Calculated properties

| crystal | symmetry | system | theory | remark | result | measured |
|---|---|---|---|---|---|---|
| WGeSi | No. 107 | - | GGA-PBE | - | DOS near EF (about ±0.2 eV) 0.177 states/eV per atom; ⟨vF⟩ 4.779 10⁵ m/s | - |
| pyrite-type PtSb₂ | - | - | r²SCAN | - | cell volume per atom 22.9 Å³/atom | volume = 22.28 Å³/atom (diffraction) |
| LuSc₄N₅ | No. 87 | - | PET-OMat-S (machine-learned potential) | - | cell volume per atom 11.9 Å³/atom | - |
| Mn6RuPtN2 | P4/mmm | -1.5% biaxial strain in the (001) plane | GGA-PBEsol | doubtful | DOS near EF (about ±0.2 eV) 1.138 states/eV per atom; spin polarization near EF -21.67 %; maximum local spin moment 2.749 μ_B; E_strain 2.419 meV atom⁻¹; average of the two in-plane principal stresses (tension taken as positive) 1.167 GPa | - |
| Li₂NbBiO₆ | No. 146 | - | GGA-PBEsol | doubtful | directional harmonic mean hole mass ⟨1/mh*⟩⁻¹ 2.054 m0 | - |
| AgCrS₂ | No. 160 | biaxial ε∥ = +2%, (0001) plane | GGA-PBEsol | - | a 3.545 angstrom; lattice constant c 19.69 angstrom; density 5.207 g/cm3; ⟨dNN⟩ 2.388 angstrom; shortest Cr–neighbor distance in the first coordination shell 2.372 angstrom; maximum first-shell bond length around chromium 2.427 angstrom | unstrained AgCrS2 (R3m): a = 3.487 Å |
| BiSbS₃ | No. 160 | - | LAK | - | computed direct gap Eg,dir 0.878 eV | - |
| ordered Al₀.₅Ga₁.₅O₃ | No. 8 | biaxial ε∥ = -0.75%, (001) plane | GGA-PBEsol | - | cell volume per atom 10.1 Å³/atom | - |
| Nb₂S₅ | No. 55 | - | GGA-PBEsol | - | computed direct gap Eg,dir 0.402 eV | - |
| HfNbC2 | P4/mmm | - | GGA-PBE | - | lowest zone-centre optic mode frequency (negative when imaginary) 185.6 1/cm | - |
| SnBiSbTe4 | - | sheet | GGA-PBEsol | - | E_vac − E_CBM 4.35 eV | - |
| HfZr3C2N2 | Cm | -1.5% biaxial strain in the (100) plane | GGA-PBE | - | cell volume per atom 12.2 Å³/atom | - |
| rhombohedral K₂Sn₂O₃ | - | - | HSE06@PBE | - | computed direct gap Eg,dir 1.889 eV | - |
| MnCoNi₂ | No. 47 | biaxial ε∥ = -2.4%, (001) plane | SevenNet-0 (machine-learned potential) | not the ground state | E_strain 9.834 meV atom⁻¹; average of the two in-plane principal stresses (tension taken as positive) -6.194 GPa | - |
| NaSb | No. 123 | - | revPBE | - | cell volume per atom 27.8 Å³/atom | NaSb (P21/c): volume = 29.80 Å³/atom (diffraction) |
| Au₂AgSn | No. 187 | - | SevenNet-l3i5 (machine-learned potential) | - | cell volume per atom 22.6 Å³/atom | - |
| HfZrN2 | P4/mmm | +3% biaxial strain in the (001) plane, other dimensions held | GGA-PBE | - | DOS near EF (about ±0.2 eV) 0.334 states/eV per atom; ⟨vF⟩ 9.658 10⁵ m/s; E_strain 40.23 meV atom⁻¹; average of the two in-plane principal stresses (tension taken as positive) 16.54 GPa | - |
| tausonite (SrTiO₃) | - | uniaxial strain ∥ [110]: -0.8% | PET-MAD-S 1.6 (machine-learned potential) | - | E_strain 0.675 meV atom⁻¹; uniaxial stress (tension positive) -2.282 GPa | - |
| ordered W₀.₅Mo₀.₅S₂ | No. 160 | biaxial ε∥ = +1.5%, (0001) plane | GFN1-xTB (tight binding) | doubtful: it relaxed to a cell whose proportions differ from the given one's by over 8% | cell volume per atom 17.6 Å³/atom | - |
| Lu₂Si₂O₇ | No. 227 | uniaxial strain ∥ [110]: +1% | HSE06@PBE | - | computed band gap Eg 7.12 eV | unstrained Lu2Si2O7 (C2/m): optical gap = 7.15 eV (10 K, exciton peak in synchrotron VUV luminescence excitation) |
| W4S3Se5 | P3m1 | +2% biaxial strain in the (0001) plane, other dimensions held | r²SCAN+D3(BJ) | - | effective mass of electrons 0.40 m0 | - |
| monoclinic HfO₂ | No. 14 | - | HSE06@PBE | - | computed direct gap Eg,dir 5.948 eV | smallest direct gap = 5.61 eV (monoclinic, powder, 300 K, diffuse reflectance) |
| WMo₂CrN₄ | No. 156 | -1.5% biaxial strain parallel to (0001), zero out-of-plane strain | GGA-PBE | doubtful | DOS near EF (about ±0.2 eV) 0.470 states/eV per atom; E_strain 12.07 meV atom⁻¹; average of the two in-plane principal stresses (tension taken as positive) -13.14 GPa | - |
| SnBr₄ | No. 14 | under an applied pressure of 2 GPa | DFT-LDA | - | effective mass of electrons 0.40 m0 | - |
| CdCO3 | Pnma | - | GGA-PBEsol | - | effective mass of electrons 0.57 m0 | - |
| LiBi | No. 123 | under an applied pressure of 1 GPa | r²SCAN | - | cell volume per atom 23.3 Å³/atom | - |
| MnFe2Ni3 | Pmmm | -1.2% biaxial strain in the (100) plane | MEAM (force field) | - | cell volume per atom 11.4 Å³/atom | - |
| Cd₂ZnSSe₂ | No. 8 | +2% biaxial strain parallel to (100), zero out-of-plane strain | revTPSS | - | computed band gap Eg 0.90 eV | - |
| RuIrO₄ | No. 14 | biaxial ε∥ = -3%, (001) plane | MACE-MPA-0 (machine-learned potential) | - | cell volume per atom 9.8 Å³/atom | - |
| ordered PbGe₀.₅Si₀.₅ | No. 160 | - | MACE-MPA-0 (machine-learned potential) | - | lowest zone-centre optic mode frequency (negative when imaginary) 21.55 1/cm | - |
| rhombohedral KAsF₆ | - | uniaxial strain ∥ [112̄0]: -3% | HSE06@PBE | - | computed direct gap Eg,dir 7.281 eV | - |
| LaTeCl | No. 129 | -3.6% strain along [110], no Poisson relaxation | r²SCAN | - | computed direct gap Eg,dir 0.864 eV | - |